Simulation summary

Within r²SCAN+rVV10, the (11-20) facet of CuPt-ordered Ga2AsP is found to have an ionisation energy of 5.3 eV.
Within strained cells' stresses (r²SCAN), CuAuGaAlTe4 (space group I-4) (temperature: 600, bands: hse06, carriers: holes, doping: 19) is found to have an input longitudinal modulus for the AMSET calculation of 87 GPa.
AgBiO2 (space group Pca2_1, No. 29) was studied in HSE06+D3, where its average volume per atom equals 16 Å^3/atom.
As measured, YTc2 (P63/mmc) has a volume of 18.43 Å³/atom (diffraction). Within DFT-r2SCAN, YTc2 (space group P2_13, No. 198) (spin-restricted) is found to have an average volume per atom of 18 Å^3/atom.
ScCoB4 (space group Pbam, No. 55) was studied in anisotropic Eliashberg theory in PBEsol, where its critical temperature within the anisotropic Migdal–Eliashberg formalism equals 0.5 K.
Within DFT-r2SCAN, KNiPb4 (space group I4/mcm, No. 140) is found to have a D_calc of 8.27 g/cm^3, an E_coh per atom of 2.87 eV atom⁻¹ and a DOS at E_F of 0.615 per eV per atom.
Within DFT-r2SCAN, Sc3Ru4Sn (space group Im-3m, No. 229) is found to have a ΔE_f of -0.6 eV atom⁻¹.
Bi2SbAsO8 (space group P21) was studied in DFT-HSE06, where its theoretical minimum vertical gap between the valence and conduction bands equals 4.11 eV.